DFT results

Cl1 F1 Li2(11-20) surface (P3m1, no. 156), thickness t = 14.2 Å
functional: optB88-vdW
E_surf: 0.10 J/m2

alpha-SnS(0 1 0) surface (Pnma, no. 62), thickness t = 8.1 Å
functional: LDA
remark: doubtful: it includes the strain energy of another functional's geometry
E_surf: 0.51 J/m2

Hf1 Nb1 O4 (P-4m2, no. 115)
functional: MACE-MPA-0 (machine-learned potential)
V/N: 11.1 Å³ per atom

In5 Ta6 (P63/mmc, no. 194)
functional: SevenNet-0 (machine-learned potential)
heat of formation: 0.19 eV atom⁻¹

Cd1 In1(0 1 0) surface (Cmmm, no. 65), thickness t = 11.8 Å
functional: PBE
calculated VBM–CBM gap: 0.00 eV

diamond-cubic Ge (Fd-3m)
functional: LDA
density of electronic states g(E) within roughly 0.4 eV on either side of the Fermi level: 0.029 states/eV per atom

ordered Sn0.375Si0.625 (Amm2, no. 38)
functional: LDA
V/N: 24.0 Å³ per atom

Ge1 Hf1 O6 Zn2 (R3, no. 146)
functional: PBEsol
static dielectric constant ε0: 23.7

ordered Sc0.75Al0.25N(11-20) surface (R-3m, no. 166), thickness t = 6.3 Å
functional: LDA
ionisation energy: 3.78 eV

N4 Sn3 (I-43d, no. 220)
functional: PBE
heat of formation: 0.33 eV atom⁻¹

Al1 As3 Ga2(11-20) surface (P3m1, no. 156), thickness t = 10.1 Å
functional: r²SCAN+D3(BJ)
electron affinity χ: 4.30 eV

Ti2BSn (P63/mmc), neutral Ti interstitial, 32-atom cell, from the pure elements
functional: PBE
remark: doubtful: it includes the strain energy of another functional's geometry
defect formation energy: 4.99 eV

Ga1 In3 S1 Se3 (P3m1, no. 156), neutral V_In (site 1 of 3), 32-atom supercell
functional: PBE+D3(BJ)
average outward relaxation of the first-neighbor shell around the defect: -0.778 Å
largest displacement magnitude among host-lattice atoms: 1.326 Å

ordered Mg0.5Zn0.5O(10-10) surface (R-3m, no. 166), thickness t = 3.5 Å
functional: PBEsol
ionisation energy: 5.48 eV

Ge1 Mg1 Mn1(1 0 0) surface (P4/nmm, no. 129), thickness t = 3.9 Å
functional: vdW-DF-C09
work function φ: 3.88 eV

InGaPAs (R3m), (11-20) surface, 8.1 Å film
functional: LDA
ionisation energy: 5.29 eV

Mg1 O1 Se1 (R3, no. 146), N_O (site 2 of 2), substitution level 1/8
functional: LDA
remark: doubtful
energy of substitution: 3.67 eV

wolframite NiWO4(0 0 1) surface, thickness t = 7.4 Å
functional: SevenNet-0 (machine-learned potential)
E_surf: 1.08 J/m2

Cu2HgSiSe4 (I-4), Al substituting for Si, 1 in 4
functional: PBE
a: 5.722 Å
lattice constant c: 11.54 Å
average of the 4 shortest interatomic distances from the doping site: 2.430 Å
relative change in mean atomic volume: 0.311 %

SnSSe (P3m1)
functional: HSE06
calculated widest band gap in the vicinity of the Fermi level: 1.071 eV
calculated HOMO-LUMO energy gap ΔEHL: 1.071 eV
observed: SnSSe (alloy, P-3m1): band gap 1.59 eV (nanostructure, diffuse reflectance)

Ti6AgAu (Fm-3m), neutral Ag vacancy, 32-atom cell
functional: PBE
density of electronic states g(E) within roughly 0.4 eV on either side of the Fermi level: 1.653 states/eV per atom

C2 Si1 Ti1 (P3m1, no. 156), neutral V_C (next to 1 Si and 3 Ti), 36-atom host supercell, chemical potentials taken from the elemental phases
functional: PBEsol
defect formation energy: 0.96 eV

Ta2 V1(1 1 0) surface (I4/mmm, no. 139), thickness t = 11.2 Å
functional: PBE
remark: doubtful: it includes the strain energy of another functional's geometry
E_surf: 2.37 J/m2

Mo1 Nb1 S3 Se1, isolated sheet
functional: r²SCAN
density of electronic states g(E) within roughly 0.4 eV on either side of the Fermi level: 0.420 states/eV per atom

C6 Nb3 Si2 Zr1 (P3m1, no. 156), B_C (site 3 of 6), substitution level 1/18
functional: r²SCAN
remark: doubtful: the average over energy may be far from the value at the Fermi level itself, and can even change the other way
density of electronic states g(E) within roughly 0.4 eV on either side of the Fermi level: 0.294 states/eV per atom

Rh1 Sb2 Se8 (P-1, no. 2)
functional: revPBE
remark: doubtful: it includes the strain energy of another functional's geometry
mixing energy relative to Rh3Se8 and Sb3Se8 in the R-3 structure: 25.22 meV/atom

AgInTe2 (R3m), (11-20) surface, 4.7 Å film
functional: PBE
electron affinity χ: 3.90 eV

MgAl2 (Cmcm)
functional: PET-MAD-S 1.6 (machine-learned potential)
heat of formation: 0.03 eV atom⁻¹

C2 Si1 Zr1 (P3m1, no. 156), neutral V_C (site 3 of 6), 36-atom supercell
functional: PBE
remark: doubtful: the moment doesn't fit the electron count, so bands are partly filled on this k-mesh
calculated widest band gap in the vicinity of the Fermi level: 0.407 eV
calculated HOMO-LUMO energy gap ΔEHL: 0.000 eV

antifluorite Na2Te(1 1 1) surface, thickness t = 8.4 Å
functional: LDA
electron affinity χ: 1.78 eV

Hf2TiC3 (P-3m1), Mo substituting for Ti, 1 in 4
functional: PBE
density of electronic states g(E) within roughly 0.4 eV on either side of the Fermi level: 0.228 states/eV per atom

Al1 Co2 Fe1 (P4/mmm, no. 123), Ge_Al, with 12.5% germanium
functional: PBE
density of electronic states g(E) within roughly 0.4 eV on either side of the Fermi level: 0.462 states/eV per atom
spin polarization near EF: -12.64 %
total spin moment per cell: 41.27 μ_B
largest single-site spin moment (m_max): 2.832 μ_B